Crystal	Symmetry	Case	Theory	Remark	Result	measured
YGaO3	R32	R32 order with 57% unlike pairs	r2SCAN meta-GGA	-	V/N 12.1 Å³ per atom	-
BaCaSb4O12	P-31m	-	DFT (PBE)	doubtful	hole effective mass (harmonic mean over directions) 4.318 m_e	-
AgCuPt	P3m1	-	EAM (force field)	-	V/N 14.4 Å³ per atom	-
PtNi3GeSi3	Pm	-	PET-OMat-S (machine-learned potential)	-	polycrystalline shear modulus in the Voigt-Reuss-Hill approximation 62.64 GPa; aggregate Young's modulus Y (VRH) 165.7 GPa	-
Ba2YNbO6 (barium yttrium niobate)	Fm-3m	+2% biaxial strain in the (111) plane, other dimensions held	rev-vdW-DF2	-	calculated E_g^dir 2.746 eV	unstrained Ba2YNbO6 (Fm-3m): band gap 3.8 eV (powder, diffuse reflectance)
In2PAs	P-4m2	-	PBE0@PBE	-	calculated band-gap energy 1.41 eV	-
2H-CuInO2	P63/mmc	+2% uniaxial strain along [0001]	AM05	doubtful: the gap is so narrow that the bands may be inverted	CBM effective mass 0.47 m_e	-
Bi2Sb	C2/m	+2% uniaxial strain along [001], other dimensions held	DFT (PBEsol)	doubtful	density of electronic states g(E) within roughly 0.2 eV on either side of the Fermi level 0.108 states/eV per atom	-
Sn2TiGeS4Se4	C2	-	PBEsol0	-	calculated E_g^dir 2.677 eV	-
ordered BaZr0.5Hf0.5O3	Fm-3m	-	HSE06@PBE	-	calculated band-gap energy 5.18 eV	-
Co2NiAl6	P-3m1	-	DFT (PBE)	-	crystallographic density D_x 4.120 g/cc; average distance from each atom to its closest neighbor 2.446 angstrom; length of lattice vector a 4.001 angstrom; unit-cell parameter c 9.842 angstrom; average first-shell bond length around the Al site 2.578 angstrom	-
RuB4 (ruthenium tetraboride)	Pnnm	-1.2% uniaxial strain along [100]	DFT (PBE)	-	length of lattice vector a 4.700 angstrom; cell length b 5.549 angstrom; unit-cell parameter c 3.149 angstrom; crystallographic density D_x 5.835 g/cc; average distance from each atom to its closest neighbor 1.801 angstrom; shortest B–neighbor distance in the first coordination shell 1.725 angstrom	-